{"formula": "MnSO4", "sg": "Cmcm", "xc": "PBE0", "calculated band gap [eV]": 6.7}
{"formula": "tetragonal PbTiO3", "sg": "P4mm", "xc": "SCAN", "formation energy [eV atom⁻¹]": -2.5, "measured": "formation enthalpy -286.5 kcal/mol (distorted CaTiO3 type, 298 K)"}
{"formula": "L10 MnPt", "xc": "B3LYP", "unit-cell parameter a [angstrom]": 2.921, "lattice parameter c [angstrom]": 3.684, "measured": "a = 2.83, c = 3.665 Å (L1_0, primitive tetragonal cell)"}
{"formula": "thenardite-type Cd2SiO4", "xc": "AM05", "B0 [GPa]": 117, "measured": "bulk modulus 119.2 GPa (single crystal, 298 K, single-crystal X-ray diffraction in a diamond-anvil cell to 9.51 GPa)"}
{"formula": "spinel HgCr2S4", "xc": "GGA-PBEsol", "magnetic moment per atom [μB/atom]": 0.9, "measured": "saturation moment per atom 0.8571 μB (2 K, SQUID magnetometry)"}
{"formula": "alpha-Ta2C", "sg": "P-3m1", "xc": "OFR2", "formation energy [eV atom⁻¹]": -0.7, "measured": "formation enthalpy -48.5 kcal/mol (298 K)"}
{"formula": "Y5Sn3", "sg": "P63/mcm", "xc": "r²SCAN", "formation energy [eV atom⁻¹]": -0.9, "measured": "formation enthalpy -582.4 kJ/mol (calorimetry)"}
{"formula": "CsYHgSe3", "sg": "Cmcm", "case": "geometry optimized at the r²SCAN+rVV10 level", "xc": "PBE0", "calculated band gap [eV]": 3.0, "measured": "band gap 2.54 eV (orthorhombic, single crystal, (001) face, measured on (001) crystal face)"}